First-principles data

diamond cubic Sn, (110) surface plane, 4.6 Å film, hydrogen-capped
functional: DFT (LDA)
excess energy per unit surface area vs. the bulk and free H2 molecules: 0.320 J m⁻²

LiAlO2 in P4_12_12, magnesium replacing lithium, 25% Mg
functional: PBEsol+D3
theoretical largest energy gap near the Fermi level: 3.846 eV
theoretical electronic gap between occupied and empty levels: 0.000 eV

CdZnSn2O6 in R3
functional: PW91
theoretical largest energy gap near the Fermi level: 1.290 eV
theoretical electronic gap between occupied and empty levels: 1.290 eV

Zr5C2N3 in R-3m, neutral Zr vacancy (site 3 of 3), 40-atom cell
functional: DFT-PBE
DOS near EF (about ±0.4 eV): 0.217 states/eV per atom

Co4HfZrSi2Ge2 in Amm2
functional: MACE-MPA-0 (machine-learned potential)
polycrystalline transverse sound velocity: 3.102 km s⁻¹
Debye characteristic temperature from elastic data: 427.3 K

InGaSe2 in P-3m1
functional: r2SCAN+D3(BJ)
a-axis length: 3.879 Å
c-axis length: 16.59 Å
mass density: 5.263 g/cc
average nearest-neighbor distance: 2.555 Å
average spacing between neighboring layers: 8.293 Å

BaCaZr2O6 in Imm2, (100) surface, 11.8 Å film
functional: DFT-PBE
remark: doubtful: the cells may differ in a second way, such as a distortion that only some of them made, so their differences needn't come from the stated change
electron affinity χ: 1.54 eV

3R-MoSe2 in R3m, sheet, 4 layers
functional: r2SCAN+rVV10
remark: doubtful
electron affinity χ: 4.29 eV

ZrSnS4 in P2/m, 2D form, 1 layer
functional: PET-OMat-S+D3(BJ) (machine-learned potential)
cleavage energy Ecl: 0.36 J m⁻²

TiCrN2 in P4/mmm, (110) surface plane, 6.2 Å film
functional: PET-OMat-S (machine-learned potential)
E_surf: 0.92 J m⁻²

RuNiGaAl in P4mm, (110) surface plane, 4.2 Å film
functional: DFT-PBEsol
E_vac − EF: 4.83 eV

fluorite-type CoSi2, neutral silicon vacancy, 48-atom cell, Co-rich
functional: DFT (LDA)
remark: doubtful
E_form: 1.78 eV

HfZrTiSnS8, 2D form
functional: vdW-DF-C09
reciprocal of the direction-averaged inverse hole effective mass: 0.321 m0

Ga3Nb3N8 in P-6, Cd substituting for Ga, 1 in 6
functional: DFT-PBE
remark: doubtful
M_tot per cell: 0.000 μ_B
largest single-site spin moment (m_max): 0.000 μ_B

P, substitutional antimony dopant in a sheet, 1 in 32
functional: DFT-r2SCAN
a-axis length: 3.291 Å
height difference Δz between the highest and lowest atoms: 1.665 Å
mean dopant–neighbour distance over the 3 closest atoms: 2.545 Å
per-atom area change ΔA/A0: 1.466 %

In2TeSe in Cm
functional: PET-MAD-S 1.6+D3(BJ) (machine-learned potential)
volume: 32.5 A^3/atom

BiSbS3 in Cm, 2D form, 2 layers
functional: DFT-r2SCAN
reciprocal of the direction-averaged inverse hole effective mass: 2.245 m0

NbP in I4_1md, (110) surface plane, 7.1 Å film
functional: DFT-r2SCAN
remark: doubtful: it includes the strain energy of another functional's geometry
E_surf: 2.27 J m⁻²

SiGe in Amm2, (010) surface, 9.9 Å film, hydrogen-capped
functional: DFT (LDA)
ionization energy: 4.59 eV

Ti2GeSi3 in C2
functional: SevenNet-l3i5 (machine-learned potential)
volume: 14.6 A^3/atom

GaInPSb in R3m, (11-20) surface plane, 4.2 Å film
functional: DFT-PBEsol
electron affinity χ: 3.74 eV

CoNi6 in C2/m, (100) surface plane, 14.9 Å film
functional: DFT-r2SCAN
remark: doubtful: it includes the strain energy of another functional's geometry
E_surf: 2.49 J m⁻²

Ta3TiZn2Si2 in Fmm2
functional: MACE-MPA-0 (machine-learned potential)
volume: 15.3 A^3/atom

Fe3Co2, (0001)-oriented film, about 8 Å thick ({111} on the underlying cubic axes)
functional: DFT-PBE
magnetization M: 2.31 μB per atom

3R-WS2 in R3m, 2D form, 5 layers
functional: DFT (LDA)
theoretical min. direct gap: 1.573 eV
experiment: bulk WS2 (3R, R3m): smallest direct gap = 2.06 eV (77 K, A exciton transition energy, exciton binding not added)

HfTi2N3 in P-3m1, tungsten replacing hafnium, 1 in 4
functional: SevenNet-l3i5 (machine-learned potential)
energy of substitution: 3.66 eV

Mn3Fe3Si2 in P-6m2, gallium replacing silicon (site 1 of 2), 16.7% Ga
functional: DFT-PBEsol
DOS near EF (about ±0.4 eV): 1.060 states/eV per atom
DOS spin polarization near EF: 2.48 %
M_tot per cell: 26.8 μ_B
largest single-site spin moment (m_max): 1.514 μ_B

H4CoO2Cl2 in C2/m
functional: WC
largest single-site spin moment (m_max): 2.490 μ_B
experiment: ordered moment = 3.3 μB (for Co, roughly, in a ferrimagnetic phase that a magnetic field induces, by neutron diffraction, on a single crystal)

Al3In in I4/mmm, (100) surface plane, 8.4 Å film
functional: DFT-PBEsol
E_vac − EF: 4.26 eV

Sn2Ge2SeTe3 in Pm
functional: DFT (LDA)
remark: doubtful: it includes the strain energy of another functional's geometry
formation energy from the elements: -0.18 eV per atom

TiW3Al2C2 in P3m1, (11-20) surface plane, 7.5 Å film
functional: DFT-PBEsol
average nearest-neighbor distance: 2.209 Å
slab thickness d between the centres of the outermost atoms: 6.317 Å
smallest interatomic separation: 2.004 Å

Hf4SeS3Te4, neutral tellurium vacancy (site 2 of 2) in a sheet, 36-atom cell
functional: DFT-r2SCAN
theoretical largest energy gap near the Fermi level: 0.341 eV
theoretical electronic gap between occupied and empty levels: 0.000 eV